SnIn3Ag12 [Im-3m, cubic]
functional: PBEsol
volume: 18 A^3/atom

InScGe [Cmcm, orthorhombic]
functional: r2SCAN
Debye temperature from elastic constants: 288.9 K

Lu2O3 [Cmcm, orthorhombic], -1% (010) biaxial strain
functional: HSE06
theoretical lowest direct band-gap energy E_dir: 4.305 eV
50th-percentile optical transition energy: 10.98 eV
measured: unstrained Lu2O3 (Ia-3): band gap 5.5 eV (optical edge)

Ag2Zn3Ga3 [R32]
functional: r2SCAN
volume: 16 A^3/atom